Simulation summary

[r²SCAN] Li7Hg in Fm-3m: calculated band gap = 0.00 eV
[HSE] Ba2Ti2SiO8 in Pna2_1: calculated band gap = 5.57 eV
[HSE] YScS2I2 in Pmm2: calculated band gap = 2.76 eV
[HSE] Li6NCl3 in R-3: calculated band gap = 3.75 eV
[HSE] baddeleyite-type niobium oxynitride in P2_1/c: calculated band gap = 2.74 eV [measured: NbON (P21/c): band gap = 2.1 eV (film)]
[HSE] hexagonal zinc indium sulfide in P3m1: calculated band gap = 1.07 eV [measured: ZnIn2S4 (phase not stated): band gap = 2.29 eV]
[r²SCAN] Nb2C in Pnma: calculated band gap = 0.00 eV [measured: NbC0.5 (alloy, orthorhombic): band gap = 0 eV (a metal, no gap)]
[HSE] Sr7Ge2Te2S7 in Pmn21: calculated band gap = 1.10 eV
[r²SCAN+rVV10] YBiTa2O8 in P2: calculated band gap = 3.56 eV
[G0W0 with spin-orbit coupling] Mg3Ga2As4 in C2: calculated band gap = 1.77 eV
[GW (G0W0@r²SCAN)] NaAsTe2 in Cc: calculated band gap = 1.28 eV
[HSE] AlPaTiO6 in P312: calculated band gap = 4.45 eV
[GGA-PBEsol] LiCu9Zn7Al2 in R3m: calculated band gap = 0.00 eV
[r²SCAN] RhBi2 in Pa-3: calculated band gap = 0.00 eV [measured: RhBi2 (phase not stated): band gap = 0 eV (a metal, no gap)]
[DD-r²SCANH with spin-orbit coupling] TlPb2Ta3O10 in P4/mmm: calculated band gap = 3.67 eV
[HSE06+D3] RbNbOCl4 in C2: calculated band gap = 3.78 eV